At the GGA-PBEsol level, the (100) surface of Rb5Au3O2 in Pbam (11.0 Å film) shows an ionization energy of 2.63 eV.

According to r²SCAN+D3(BJ)-ATM, ordered In₀.₂Ga₀.₈P₀.₂As₀.₈ in R3m (remark: doubtful: it includes the strain energy of another functional's geometry) has a ΔHf of -0.41 eV per atom.

According to SevenNet-l3i5 (machine-learned potential), a Ge substitutional on Ta (next to 3 N and 3 O) in TaNO in C2/m (1-in-12 replacement) has a substitutional energy of 4.40 eV.

At the OFR2 level, Al₆Ga₂Co in P6̄2m shows a density of states within about 0.2 eV of the Fermi energy of 0.262 states/eV per atom.

According to PET-OMat-S (machine-learned potential), the (11-20) surface of CoAl in P3m1 (4.0 Å film) has a surface formation energy of 1.69 J m⁻².

According to r²SCAN+rVV10, a Ni₂Hf₂Mg(100) slab in P4/mbm (film 7.2 angstroms in thickness) has a surface formation energy of 2.29 J m⁻².

According to HSE, the (010) surface of W7Ag in Cmmm (8.9 Å film) has an E_vac − EF of 4.75 eV.

At the PET-OMat-S (machine-learned potential) level, CaMgAg5 in I-4m2 shows a cell volume per atom of 20.4 Å^3/atom.

At the r²SCAN level, a Mo substitutional on Ga in alpha-GaAgO₂ in R3̄m (1-in-7 replacement) shows a computed largest Eg near the Fermi energy of 1.021 eV and a computed gap between the highest occupied and lowest unoccupied levels of 0.000 eV. Experiment gives undoped GaAgO2 (3-layer polytype, R-3m) a band gap of 2.5 eV (powder, diffuse reflectance).

At the SevenNet-l3i5+D3(BJ) (machine-learned potential) level, ordered Hf₀.₅Ti₀.₅Se₂ in Pc shows a ΔHf of -1.08 eV per atom.

According to r²SCAN, BiLa₂Mg₂SbO in Cmcm has a ΔHf of -1.45 eV per atom.

At the HSE level, a neutral S vacancy defect (site 3 of 5) in Zn₅MgS₅Se in Pm (24-atom supercell) shows an average outward relaxation of the first-neighbor shell around the defect of -0.189 angstrom and a displacement d_max of the most displaced host atom of 0.560 angstrom.

At the DD-PBE0 level, cinnabar-type HgSe shows a computed largest Eg near the Fermi energy of 1.367 eV and a computed gap between the highest occupied and lowest unoccupied levels of 1.367 eV. As measured, HgSe (F-43m) has a band gap of 0.0 eV (zero-gap material).

At the HSEsol level, Cd substituting for Ti in Ti2Ag in I4/mmm (25% Cd) shows a density of states within about 0.4 eV of the Fermi energy of 0.586 states/eV per atom.

At the r²SCAN level, a Be substitutional on Al (site 3 of 3) in ordered Ga₀.₅Al₀.₅As in P3m1 (1-in-9 replacement) shows a lattice parameter along the a axis of 3.975 angstrom, a unit-cell parameter c of 19.71 angstrom, a mean dopant–neighbour distance over the 4 closest atoms of 2.295 angstrom and a relative change in volume per atom of -1.501 %.

At the LDA (VWN) level, fluorite-type In₂Au shows a density of states within about 0.4 eV of the Fermi energy of 0.343 states/eV per atom.

At the LDA level, a neutral Pd vacancy defect (next to 2 In, 2 La and 8 Pd) in InPd₆La in P4/mmm (32-atom supercell) shows a computed gap between the highest occupied and lowest unoccupied levels of 0.000 eV.

According to LDA, an O substitutional on N (site 2 of 4) in TiHf₆N₇ in R3̄m (dopant: O, 14.3%) has a density of states within about 0.4 eV of the Fermi energy of 0.343 states/eV per atom.

According to r²SCAN, a (010) slab of Ge₉C (≈8 Å thick, Ge → Si substitution at the outermost Ge sites) has a CBM depth below vacuum of 4.74 eV.

According to rMS-RPBEl, a CoCa₂TeO₆(010) slab in P2₁/c (film 8.4 angstroms in thickness) has a highest spin magnetic moment among all atomic sites of 2.838 Bohr magnetons.

At the HSE03 level, a two-dimensional (2D) nanosheet of ReMo₄S₈Se₂ in Cm (1-layer) (remark: doubtful: the average over energy may be far from the value at the Fermi level itself, and can even change the other way) shows a density of states within about 0.2 eV of the Fermi energy of 0.287 states/eV per atom.

At the PET-MAD-S 1.6 (machine-learned potential) level, an YH₂Cl(112̄0) slab in P6/mmm (film 7.6 angstroms in thickness) shows a surface formation energy of 0.51 J m⁻².

According to rev-vdW-DF2, TiHf2S6 in P-31m has a cell volume per atom of 20.9 Å^3/atom.

According to HSE, WCaO₄ in P2/c has a computed band gap of 4.86 eV.